How well do first-principles methods describe Li3NbO4 (C2/m)?

Volume. Calculations give 9.773 Å³/atom with MACE-MPA-0 (machine-learned potential), 9.335 Å³/atom with WC, 8.92 Å³/atom with DFT-LDA, 9.206 Å³/atom with DFT (PBEsol), 9.289 Å³/atom with HSE06 hybrid DFT, 9.367 Å³/atom with MACE-MPA-0+D3(BJ) (machine-learned potential), 9.36 Å³/atom with AM05, 9.289 Å³/atom with r2SCAN meta-GGA, 9.199 Å³/atom with HISS and 9.515 Å³/atom with optPBE-vdW. Experiment gives 9.39 Å³/atom (20 K, diffraction) and 9.48 Å³/atom (300 K, diffraction).